B27 TiSi, +1% [001] uniaxial strain by GGA-PBEsol -> volume per atom 14.6 Å3/atom
Li4GeCO6 in C2, monoclinic, under 4 GPa pressure by HSE06@PBE -> calculated band gap 6.41 eV
hcp Pb by PET-OMat-S (machine-learned potential) -> volume per atom 32.4 Å3/atom [experiment: volume 29.31 Å³/atom (diffraction)]
ScBiSb2S6, ultrathin sheet by WC -> calculated minimum direct energy gap 1.533 eV
Ba3V2P4O18 in P-1 by PBE+U -> maximum local spin moment 0.000 μ_B
HfTi3O8 in Cm, monoclinic, biaxially strained by -0.5% in the (100) plane by PW91 (remark: doubtful) -> hole effective mass (harmonic mean over directions) 4.000 m_e
TaWC in P3m1, trigonal by GGA-PBEsol (remark: without LO-TO splitting) -> ω_max(Γ) 682 1/cm
Al2B4N5P in Cm, at 1 GPa by r2SCAN+rVV10 -> volume per atom 11.7 Å3/atom
infinite-layer CaCoO2 in P4/mmm, tetragonal, -1% [100] uniaxial strain by GGA-PBEsol -> magnetic moment per atom 0.49 Bohr magnetons per atom
Ba2OsInO6 in Fm-3m, cubic by r²SCAN (remark: not the ground state) -> calculated density 8.031 g/cm^3, ⟨d_NN⟩ 2.177 Å, unit-cell parameter a 8.237 Å, average distance from the In site to its 6 nearest neighbors 2.148 Å [experiment: a = 8.224 Å (295 K, powder X-ray diffraction)]
TiMn2 Laves phase, -2.25% biaxial strain in (0001), no Poisson relaxation by PET-OMat-S (machine-learned potential) -> strain energy E_s 17.60 meV/atom, mean in-plane stress σ_∥ (positive = tensile) -10.71 GPa
K3PS2Se2 in Fmm2, orthorhombic by r²SCAN -> formation energy per atom -1.10 eV atom⁻¹
Ni6SbS2 in I4mm, tetragonal by GGA-PBEsol -> density of states within about 0.2 eV of the Fermi energy 0.814 states/eV per atom
Zr2TaCo2Si3 in Cmc2_1, orthorhombic, biaxially strained by +1.6% in the (001) plane by GGA-PBEsol -> volume per atom 14.9 Å3/atom
Ge2Si9C in P3m1, trigonal, biaxially strained by +0.8% in the (0001) plane by GGA-PBEsol -> volume per atom 19.2 Å3/atom
YGaN2 in P3m1, trigonal by r²SCAN -> electron effective mass m* 0.15 m_e
GaTa in Pmmn, on the lattice of TiTa by GGA-PBEsol -> density of states within about 0.4 eV of the Fermi energy 0.676 states/eV per atom
MgZnS2 in P-4m2, tetragonal by GGA-PBEsol -> volume per atom 20.8 Å3/atom
PdNiGe2 in P2_1/c, monoclinic, biaxially strained by +1.5% in the (001) plane by GGA-PBEsol -> density of states within about 0.4 eV of the Fermi energy 0.352 states/eV per atom
HgNiCl4, ultrathin sheet by PBE+U -> magnetic moment per atom 0.33 Bohr magnetons per atom
Nb2CS2, ultrathin sheet, uniaxial strain of +3% parallel to the shortest primitive vector, no Poisson relaxation by GGA-PBE -> density of states within about 0.2 eV of the Fermi energy 0.300 states/eV per atom
CuScAsCl in R3m, rhombohedral by r2SCAN+D3(BJ)-ATM -> density of states within about 0.2 eV of the Fermi energy 0.460 states/eV per atom, average electron speed at the Fermi level 3.874 10⁵ m/s, spin polarization near E_F 42.08 %, maximum local spin moment 0.237 μ_B
IrRhAl6 in P-6m2, hexagonal by r²SCAN -> calculated density 6.657 g/cm^3, ⟨d_NN⟩ 2.667 Å, unit-cell parameter a 5.400 Å, cell parameter along the c axis 4.514 Å, average distance from the Al site to its 12 nearest neighbors 2.724 Å
Mg2Zn in P-6m2, hexagonal by MACE-MPA-0 (machine-learned potential) -> volume per atom 20.2 Å3/atom